First-principles data

Ge2SSe [Amm2] | HSE06@PBE | computed band gap 1.16 eV; vs experimental value: Ge2SSe (alloy, Pnma): band gap = 1.38 eV (polarised absorption and photoreflectance)